{"compound": "KTeF5", "space_group": "Pnma", "method": "DFT-HSE06", "computed band gap [eV]": 6.90}
{"compound": "Ca2HgBr6", "space_group": "Pnnm", "method": "rev-vdW-DF2", "computed band gap [eV]": 2.08}
{"compound": "Li2ZrF6", "space_group": "P-31m", "method": "DFT-r2SCAN", "computed band gap [eV]": 7.50}
{"compound": "powellite (calcium molybdenum oxide)", "method": "DD-r²SCANH with spin-orbit coupling", "computed band gap [eV]": 6.08, "expt.": "band gap 4.5 eV (tetragonal scheelite, single crystal, optical absorption)"}
{"compound": "ThGa", "space_group": "I41/amd", "method": "DFT-PBE", "computed band gap [eV]": 0.00}
{"compound": "PdPt6Ga2", "space_group": "P63/mcm", "method": "DFT-PBEsol", "computed band gap [eV]": 0.00}
{"compound": "Ba3ZrO5", "space_group": "I4/mcm", "method": "DFT-r2SCAN", "computed band gap [eV]": 3.15}
{"compound": "AcCu5", "space_group": "Cmcm", "method": "DFT-r2SCAN", "computed band gap [eV]": 0.00}